DFT results

Within AM05, rhombohedral Ca2LaTaO6 (space group R-3, No. 148) is found to have an average volume per atom of 14 Å³/atom.
Within r2SCAN+SOC, AgBSe2 (space group I-42d) is found to have an average volume per atom of 19 Å³/atom.
Within TM, Ni3AgN (space group Pm-3m) is found to have an average volume per atom of 11 Å³/atom.
Within DFT (PBEsol), monoclinic SrLaAgS3 (space group C2/m, No. 12) is found to have an average volume per atom of 24 Å³/atom.
Within HISS, orthorhombic Au3Pd (space group Fmmm, No. 69) is found to have an average volume per atom of 17 Å³/atom.
Li4SrSb2 (space group R-3m) was studied in r2SCAN meta-GGA, where its average volume per atom equals 23 Å³/atom.
L12 Pt3Al (+0.8% isotropic strain within the (110) plane) was studied in MEAM (force field), where its average volume per atom equals 15 Å³/atom.
monoclinic Y2AlInO6 (space group Cm, No. 8) (-2% isotropic strain within the (100) plane) was studied in HSE06 hybrid DFT, where its average volume per atom equals 12 Å³/atom.
Within PET-MAD-S 1.6 (machine-learned potential), hexagonal Mg2LaCuP3 (space group P63/mmc, No. 194) is found to have an average volume per atom of 22 Å³/atom.
rhombohedral CoPtNiSi3 (space group R3m, No. 160) was studied in DFT (PBEsol), where its average volume per atom equals 13 Å³/atom.
Within MACE-MPA-0 (machine-learned potential), orthorhombic MgTa2Se6 (space group Imm2, No. 44) is found to have an average volume per atom of 25 Å³/atom.
Within DFT (PBEsol), Cu2HgSnS4 (space group I-42m) (-2.4% uniaxial strain along [100]) is found to have an average volume per atom of 21 Å³/atom.
Within rigid-ion Morse (force field), ZrGeO4 (space group I41/amd) (+0.5% biaxial strain in the (001) plane) is found to have an average volume per atom of 12 Å³/atom. Experiment gives unstrained ZrGeO4 (I41/a) a volume of 10.41 Å³/atom (diffraction).
hexagonal MoPdGa (space group P-6m2, No. 187) was studied in HSE06 hybrid DFT, where its average volume per atom equals 15 Å³/atom.
Within MS1, tetragonal NbW (space group P4/nmm, No. 129) is found to have an average volume per atom of 17 Å³/atom.
Within HSE06 hybrid DFT, TaNb3As4 (space group C2) is found to have an average volume per atom of 17 Å³/atom.
CuIn3N2S2 (space group P-4m2) was studied in DFT (PBEsol), where its average volume per atom equals 18 Å³/atom.
A15 Nb3Pt (space group Pm-3n) was studied in OFR2, where its average volume per atom equals 17 Å³/atom. In the lab, it shows a volume of 17.13 Å³/atom (diffraction).
Within SCAN0, Li2AcBSe3S (space group Cm) is found to have an average volume per atom of 21 Å³/atom.
trigonal CaRh2O6 (space group P-31m, No. 162) was studied in DFT (PBEsol), where its average volume per atom equals 12 Å³/atom.
Within DFT-LDA, orthorhombic ScGe2 (space group Cmcm, No. 63) is found to have an average volume per atom of 17 Å³/atom.
trigonal ordered Sn0.5Ge0.5 (space group P3m1, No. 156) was studied in GFN1-xTB (tight binding), where its average volume per atom equals 29 Å³/atom.
Within PET-OMAD-S+D3(BJ) (machine-learned potential), rhombohedral Mg3Nb2O8 (space group R-3m, No. 166) is found to have an average volume per atom of 12 Å³/atom.
Within PET-OMAD-S+D3(BJ) (machine-learned potential), monoclinic Hg2Cd2Se3Te (space group Pm, No. 6) (+0.75% isotropic strain within the (100) plane) is found to have an average volume per atom of 29 Å³/atom.
cubic Li2AuIn (space group F-43m, No. 216) was studied in DFT-LDA, where its average volume per atom equals 16 Å³/atom. Measurements on it find a volume of 16.90 Å³/atom (diffraction).
tetragonal ordered Si0.125Ge0.875 (space group P-4m2, No. 115) was studied in rMS-RPBEl, where its average volume per atom equals 23 Å³/atom.
Within GFN1-xTB (tight binding), cubic Be4Se3O (space group P-43m, No. 215) is found to have an average volume per atom of 15 Å³/atom.
R-Nb2O5 was studied in SevenNet-l3i5 (machine-learned potential), where its average volume per atom equals 15 Å³/atom. Experiment gives it a volume of 14.64 Å³/atom (diffraction).
WCdAl2 (space group I4/mmm) was studied in r2SCAN meta-GGA, where its average volume per atom equals 16 Å³/atom.
hexagonal NaNbS2 (space group P-6m2, No. 187) was studied in PET-MAD-S 1.6 (machine-learned potential), where its average volume per atom equals 18 Å³/atom. In the lab, NaNbS2 (P63/mmc) shows a volume of 17.81 Å³/atom (diffraction).
monoclinic LaPd2Sn2 (space group C2/m, No. 12) was studied in MACE-MPA-0 (machine-learned potential), where its average volume per atom equals 24 Å³/atom.
Within HSE06 hybrid DFT, hexagonal CdAgZn (space group P-6m2, No. 187) is found to have an average volume per atom of 18 Å³/atom.